Simulation summary

Formula  Space group  Case  measured  Theory  Volume [Å³/atom]
HoAu₃  #194  -  HoAu3 (Pmmn): volume 19.13 Å³/atom (diffraction)  r²SCAN  19.7
RbLu₂F₇  #227  -  -  GGA-PBE  16.5
BPO4  Cc  -  BPO4 (P3121): volume 9.48 Å³/atom (diffraction)  GGA-PBE  11.2
NiVO₃  #148  -  -  r²SCAN+rVV10  9.6
HoAl3(BO3)4  R32  -  volume 9.00 Å³/atom (100 K, diffraction)  GGA-PBE  9.2
KAuSe  #63  -  volume 29.27 Å³/atom (diffraction)  GGA-PBE  32.5
Ruddlesden-Popper Sr₂SnO₄  #139  -  -  HSEsol  14.4
CsFeCrF₇  #4  -  -  r²SCAN+rVV10  14.5
simple cubic Sb  -  -  volume 31.55 Å³/atom (diffraction)  GGA-PBE  30.1
TlCrMo2O8  Pnma  -  -  r²SCAN+U  15.5
PaAl₈  #139  -  -  r²SCAN  17.7
Ca3Ni5Ga  P-1  -  -  r²SCAN  15.7
YAuO₂(SeO₄)  #2  -  -  r²SCAN+rVV10  13.9
AgHgF8  C2/m  -  -  GGA-PBE  17.2
Cs₂KScBr₆  #225  -  -  r²SCAN+rVV10  36.8
EuH₂B₂O₅  #157  -  -  r²SCAN  8.2
hexagonal CsMgCl₃  -  -  -  r²SCAN  28.6
RuBr₂Cl₆  #2  -  -  optB86b-vdW  27.1
Sn  #20  -  Sn (I41/amd): volume 27.06 Å³/atom (298 K, diffraction)  r²SCAN  36.4
Ca3Zn4Si2  Cm  no spin  -  r²SCAN  20.0
CsKTeO₃  #173  -  -  GGA-PBE  24.3
PN₂H  #5  -  -  r²SCAN  13.8
Mn2Ni2GeSe  P-4m2  -  -  r²SCAN  14.9
LuBi(PO₄)₂  #119  -  -  r²SCAN+rVV10  12.2